Calculated properties

Within MS2, Na2ZnGe2Se6 (I4/mcm, tetragonal) is found to have a volume of 26.1 Å³ per atom. In the lab, it shows a volume of 25.62 Å³/atom (293 K, diffraction). Ga2Sn2S5 (Pna21) was studied in PBE0, where its volume equals 24.4 Å³ per atom. In the lab, it shows a volume of 23.33 Å³/atom (diffraction). Within BLYP, Rh2FeSn (I4/mmm, tetragonal) is found to have a lattice constant a of 4.225 Å and a lattice constant c of 7.192 Å. As measured, Rh2FeSn (I4/mmm) has a = 4.15, c = 6.91 Å. Within optB86b-vdW, La5Si3 (I4/mcm, tetragonal) is found to have a net moment of 0.00 μB per atom. Mn3Si (Fm-3m, cubic) was studied in PBE+D3, where its lattice constant a equals 5.568 Å. When it is measured, a = 5.722 Å (cubic DO3 (ordered Fe3Al type), powder X-ray diffraction). CsYCdSe3 (Cmcm, orthorhombic) was studied in hybrid DFT (HSE06), where its lattice constant b equals 16.239 Å and its lattice constant c equals 11.160 Å. Experiment gives it a = 4.239, b = 15.819, c = 11.064 Å (153 K, diffraction, on the paper's own axes). luberoite (Pt5Se4) was studied in revTPSS, where its energy of formation equals -0.20 eV per atom. Experiment gives it a formation enthalpy of -0.27831 eV/atom. wulfenite (PbMoO4) (I41/a) was studied in r²SCAN, harmonic, where its highest phonon at Γ with LO-TO splitting equals 894 cm⁻¹. scheelite-type EuWO4 (r2SCAN-optimized structure) was studied in r²SCAN with independent particles and r²SCAN's gap, where absorption reaches 1 per μm, where its theoretical optical gap equals 0.38 eV. Within RPBE, SbSeI (Pnma, orthorhombic) (remark: it relaxed far from the starting structure) is found to have a lattice constant a of 11.689 Å, a lattice constant b of 4.296 Å and a lattice constant c of 12.221 Å. Experiment gives SbSeI (Pnma) a = 8.708, b = 4.131, c = 10.422 Å (on the paper's own axes). Within r²SCAN+rVV10, almandine (Fe3Al2Si3O12) is found to have a spin moment of Fe of 3.53 μB. Within r²SCANh, ferroelectric LiNbO3 is found to have an energy of formation of -2.81 eV per atom. Measurements on LiNbO3 (R3c) find a formation enthalpy of -1338 kJ/mol.